| Compound | Space group | Theory | Cell volume per atom [Å³ per atom] | measured |
|---|---|---|---|---|
| Nd$_{2}$CuO$_{4}$ | I4/mmm | PBEsol | 12.7 | volume 13.53 Å³/atom (diffraction) |